Ta4AuSiC2 (P-6m2) by DFT (PBEsol) (remark: without LO-TO splitting) → maximum zone-center phonon frequency (no LO-TO splitting) 669 1/cm
AlB3As4 (R3m, No. 160), at 10 GPa by PET-MAD-S 1.6 (machine-learned potential) (remark: without LO-TO splitting) → maximum zone-center phonon frequency (no LO-TO splitting) 725 1/cm
delafossite LaCuO2 (R-3m), +2% uniaxial strain along [11-20] by MACE-MPA-0 (machine-learned potential) (remark: without LO-TO splitting) → maximum zone-center phonon frequency (no LO-TO splitting) 620 1/cm; vs expt.: unstrained LaCuO2 (3-layer polytype, R-3m): highest zone-centre phonon 652 cm⁻¹ (powder, Raman)
sylvanite (AuAgTe4) by PET-OMAD-S (machine-learned potential) (remark: without LO-TO splitting) → maximum zone-center phonon frequency (no LO-TO splitting) 163 1/cm; vs expt.: highest zone-centre phonon 158 cm⁻¹ (300 K, polarized Raman)
4H-SnS2 by rVV10 (remark: without LO-TO splitting) → maximum zone-center phonon frequency (no LO-TO splitting) 330 1/cm; vs expt.: SnS2 (P-3m1): highest zone-centre phonon 339 cm⁻¹ (single crystal, room-temperature far-infrared reflectivity)
Pb4AsI5 (C2/m, No. 12) by PET-OMat-S (machine-learned potential) (remark: without LO-TO splitting) → maximum zone-center phonon frequency (no LO-TO splitting) 141 1/cm
Pt2CdAl (P4/mmm) by MACE-MPA-0 (machine-learned potential) (remark: without LO-TO splitting) → maximum zone-center phonon frequency (no LO-TO splitting) 279 1/cm
Sr4ZnMg (P4/mmm, No. 123) by MACE-MPA-0 (machine-learned potential) (remark: without LO-TO splitting) → maximum zone-center phonon frequency (no LO-TO splitting) 155 1/cm